compound & space group & case & functional & remark & result & expt. \\
\hline
nickeline (NiAs) & P63/mmc & at 15 GPa & DFT-PBEsol & - & ΔV/V -7.768 % & - \\
high-temperature hexagonal CsCuCl3 & P63/mmc & at 2 GPa & DFT-PBEsol & - & density of states N(E) averaged over approximately E$_F$ ± 0.2 eV 1.141 states/eV per atom; maximum local spin moment 0.001 μ_B & CsCuCl3 (phase not stated) at ambient pressure: ordered moment 0.58 μB (for Cu, 4.2 K, neutron diffraction) \\
rhombohedral ordered MnS$_{0.5}$Te$_{0.5}$ & R3m, #160 & under +2.25% shear between [0001] and [11-20] & revTPSS & - & total magnetic moment per atom 2.46 μ_B/atom & - \\
trigonal MgCdZnS$_3$ & P3m1, #156 & - & PBE+D3(BJ) & doubtful: it includes the strain energy of another functional's geometry & formation energy from the elements -1.01 eV atom⁻¹ & - \\
orthorhombic Pt$_2$Ge & Pnma, #62 & - & DFT (LDA) & - & density of states N(E) averaged over approximately E$_F$ ± 0.4 eV 0.250 states/eV per atom & - \\
Cu2InGaO4 & P-3m1 & - & PET-MAD-S 1.6 (machine-learned potential) & - & average volume per atom 12.3 Å3/atom & - \\
trigonal In$_8$WSSe$_6$ & P3m1, #156 & under +2.25% shear between [1-100] and [11-20] & DFT (LDA) & - & density of states N(E) averaged over approximately E$_F$ ± 0.4 eV 0.261 states/eV per atom & - \\
monoclinic SiO$_2$ & Cc, #9 & uniaxial strain ∥ [010]: +3% & non-SCC DFTB (tight binding) & - & average volume per atom 14.7 Å3/atom & unstrained SiO2 (Cc): volume 14.65 Å³/atom (diffraction) \\